Simulation summary

With r²SCAN, we obtain for GaAl4Sb5 in R3m a lattice constant a of 4.363 Å, a lattice constant c of 53.41 Å, a density of 4.450 g/cm³, a mean distance to the nearest neighbour of 2.669 Å and a shortest distance between two atoms of 2.658 Å.

With GGA-PBE, we obtain for In5As2Sb3 in Cm a lattice constant a of 7.922 Å, a lattice constant b of 4.574 Å and a lattice constant c of 18.81 Å.

With GGA-PBEsol, we obtain for the point defect P_N (site 3 of 4) in Ta3Mo3N4 in P4mm (dopant: P, 12.5%) a lattice constant a of 2.989 Å, a lattice constant c of 14.25 Å, a mean distance from the doped site to its 6 nearest neighbours of 2.695 Å and a change in volume per atom of 11.91 %.

Calculations on Pb substituting for In (site 1 of 3) in In3GaSe2S2 in P3m1 (8.33% Pb) with PBE+D3(BJ) yield a lattice constant a of 3.910 Å, a lattice constant c of 16.34 Å, a mean distance from the doped site to its 4 nearest neighbours of 2.781 Å and a change in volume per atom of 1.473 %.

With GGA-PBE, we obtain for the point defect In_Hg in defect chalcopyrite HgGa2S4 (sublattice concentration 1/5) a lattice constant a of 5.708 Å, a lattice constant c of 10.34 Å, a mean distance from the doped site to its 4 nearest neighbours of 2.584 Å and a change in volume per atom of 1.593 %.

With r²SCAN, we obtain for Al2NP in P3m1 a lattice constant a of 3.462 Å and a lattice constant c of 5.757 Å.

With GGA-PBE, we obtain for a (010)-cut slab of PbGeO4 (approximately 10 Å in thickness, {110}-oriented with respect to the parent tetragonal axes) a lattice constant a of 3.172 Å, a lattice constant b of 6.703 Å, a mean distance to the nearest neighbour of 1.982 Å and a height between the outermost atoms of 9.292 Å.

In experiments on Nb2SC (P63/mmc), a = 3.299 Å (293 K, powder XRD). Calculations on Nb2SC MAX phase with GGA-PBEsol yield a lattice constant a of 3.270 Å and a lattice constant c of 11.56 Å.